Formula	Space group	Case	Functional	Remark	Result	observed
α-TiCl3	-	two-dimensional crystal, 2L	hybrid DFT (HSE06)	doubtful: this k-mesh is coarse for a metal	ionization potential 6.88 eV	-
eta2-AlCu (100) surface	-	8.9 Å thick layer	DFT (PBE)	-	work function 4.05 eV	-
wurtzite GaAs	P6_3mc	-	DFT (r2SCAN)	-	theoretical band gap 0.92 eV	GaAs (ZnS type, F-43m): band gap = 1.35 eV (298 K)
hexagonal close-packed Ge (0001) surface	-	5.0 Å thick layer	DFT (LDA)	-	work function 4.28 eV	Ge (diamond, Fd-3m): work function = 5 eV
orthorhombic O5 Ta2 (010) surface	Pmmn	19.7 Å thick layer	HSE06@PBE	-	theoretical smallest direct gap 3.860 eV	bulk O5 Ta2 (Amm2): band gap = 4.0 eV (powder, diffuse reflectance)
InAl2N2P	P3m1	neutral P-on-N antisite (next to 1 Al), 24-atom cell, from the pure elements	DFT (PBEsol)	-	defect formation energy 1.79 eV	-
As1 Br1 Ta1	-	neutral arsenic vacancy (V_As) in a sheet, 36-atom supercell, referenced to the pure elements	DFT (PBE)	-	defect formation energy 1.22 eV	-
tetragonal Ag2 Ge2 Sr1	I4/mmm	barium at the strontium position (Ba_Sr), substitution level 1/5	DFT (PBEsol)	-	density of states within about 0.4 eV of the Fermi level 0.326 states/eV per atom	-
trigonal Al1 Ga1 N2	P3m1	neutral aluminum vacancy (V_Al), 36-site supercell	DFT (PBE)	-	net spin moment of the cell 3 μB; largest spin moment on one atom 0.480 μB	-
monoclinic Mo1 S2 Se2 W1	Cm	-	PET-OMat-S+D3(BJ) (machine-learned potential)	-	energy of formation -0.79 eV per atom	-
ε-Au3In (100) surface	-	9.4 Å thick layer	DFT (PBEsol)	-	mean distance to the nearest neighbour 2.902 Å; distance between the film's outermost nuclei 7.509 Å; shortest distance between two atoms 2.888 Å	-
trigonal Co1 Ni1 Pt1 (11-20) surface	P3m1	4.0 Å thick layer	DFT (PBE)	-	surface energy 2.02 J/m²	-
Bi3Se4	R-3m	As substituting for Bi (site 1 of 2), 1 in 12	PBE+D3(BJ)	-	lattice constant a 4.285 Å; lattice constant c 36.74 Å; mean distance from the doped site to its 6 nearest neighbours 2.783 Å; change in volume per atom -1.994 %	-
tetragonal Hg1 Mg6 Sn1	P4/mmm	neutral mercury vacancy (V_Hg), 32-site supercell	DFT (PBE)	-	density of states within about 0.4 eV of the Fermi level 0.392 states/eV per atom	-
cubic Co1 Fe2 Rh1	Fm-3m	-	DFT (PBE)	-	net moment 2.14 μB per atom	-
monoclinic Ba2 La1 O6 Sb1 (010) surface	C2/m	6.1 Å thick layer	PBE+D3(BJ)	-	electron affinity 1.96 eV	-
monoclinic C1 Hf1 N4 Zr4	Cm	neutral native carbon interstitial (C_i), 30-site supercell	DFT (PBE)	-	density of states within about 0.4 eV of the Fermi level 0.276 states/eV per atom	-
orthorhombic O1 Sn1	Pbcm	two-dimensional crystal, 2L	rev-vdW-DF2	-	mean distance to the nearest neighbour 2.151 Å; height between the outermost atoms 8.591 Å; mean spacing of the layers 5.918 Å	-
trigonal Cd4 S3 Se3 Zn2	P3m1	neutral selenium vacancy (V_Se) (next to 1 Cd and 3 Zn), 36-atom supercell, referenced to the pure elements	DFT (PBEsol)	-	defect formation energy 3.18 eV	-
rhombohedral H3 Li1 Mg1	R3c	neutral lithium on the magnesium site (Li_Mg), 70-site supercell	DFT (PBEsol)	-	theoretical widest gap near the Fermi level 3.681 eV; theoretical gap between filled and empty levels 0.000 eV	-
Y2In2Ga3AlN8	Pm	-	DFT (LDA)	-	energy of mixing from In4Ga3AlN8 and Y4Ga3AlN8 in the Pm structure 16.48 meV/atom	-
hexagonal C1 S1 Tl2 V1	P-6m2	-	r2SCAN+rVV10	-	density of states within about 0.2 eV of the Fermi level 0.242 states/eV per atom; spin polarisation near the Fermi level 55.67 %	-
TiSb2	I4/mcm	(101) surface, 8.7 Å film	DFT (PBEsol)	-	surface energy 1.08 J/m²	-
NaCl-type LiI	-	-	DFT (PBE)	-	lattice constant a 6.020 Å; density 4.075 g/cm³; mean distance to the nearest neighbour 3.010 Å; shortest distance between two atoms 3.010 Å	a = 6.01 Å (rock salt), density = 4.08 g/cm³ (298 K, Eu-activated)
orthorhombic Co1 Fe1 Ni1 Pt1	Pmmm	zinc at the cobalt position (Zn_Co), with 12.5% zinc	DFT (PBEsol)	-	lattice constant a 3.597 Å; lattice constant b 3.621 Å; lattice constant c 3.681 Å; mean distance from the doped site to its 12 nearest neighbours 2.605 Å; change in volume per atom 0.669 %	-
InGaZnO4	R3m	(11-20) surface, 8.3 Å film	TPSS	doubtful: it includes the strain energy of another functional's geometry	surface energy 1.01 J/m²	-
monoclinic Ge1 O7 Si1 Y2	Cm	-	mBJ	-	theoretical band gap 6.59 eV	-
MnFeAl2Sn2	P-4m2	-	PET-OMat-S (machine-learned potential)	-	bulk modulus 78 GPa	-
hexagonal In1 Ti1	P-6m2	-	DFT (PBEsol)	doubtful: it includes the strain energy of another functional's geometry	energy of formation -0.05 eV per atom	-
Pb2ZrTiO6	Pmm2	neutral O vacancy (next to 2 Zr), 30-atom cell, from the pure elements	DFT (PBEsol)	-	defect formation energy 5.15 eV	-
CaN2	-	(100) film, about 9 Å thick, with Mg for the outermost Ca	DFT (PBE)	-	density of states within about 0.2 eV of the Fermi level 0.587 states/eV per atom	-
MnP-type ZrTe	Pnma	(010) surface, 5.6 Å film	DFT (PBEsol)	-	surface energy 1.12 J/m²	-